Computed values

[LDA] KBrCl2 (space group #166), [1-100], [0001] shear strain component = +4.5%: strain energy = -0.055 meV/atom, stress in shear = -0.023 GPa
[vdW-DF3-opt1] alpha-N (space group #205) (remark: without LO-TO splitting): highest-frequency Γ mode without LO–TO splitting = 2373 cm-1; vs measured: highest zone-centre phonon 2328 cm⁻¹ (Raman)
[PBEsol] TaRhIr2 (space group P4/mmm): ΔE_f = -0.67 eV atom⁻¹
[mBEEF] Ca4Ag3AuSb4 (space group #44): ΔE_f = -0.84 eV atom⁻¹
[PBEsol] IrPt4 (space group #87), uniaxially strained by +1% along [110]: minimum optical phonon frequency ω_min at the Γ point (imaginary modes negative) = 100.7 cm-1
[LDA] B2 ScPt: volume = 16.8 Å³/atom; vs measured: volume 17.45 Å³/atom (diffraction)
[r2SCAN] Ca4H5F3 (space group P-43m): crystallographic density D_x = 2.303 g/cm^3, average nearest-neighbor distance = 2.350 Å, a = 5.432 Å, average distance d_avg from F to the 4 nearest atoms = 2.350 Å, average distance d_avg from H to the 4 nearest atoms = 2.354 Å
[MACE-MPA-0 (machine-learned potential)] CoNiSi2 (space group Pmn21): ΔE_f = -0.54 eV atom⁻¹